C20H20N2O6 (P-1): calculated and measured properties

Volume. Calculations give 8.6 Å³/atom with r2SCAN+rVV10. Measurements give 9.17 Å³/atom (150 K, diffraction).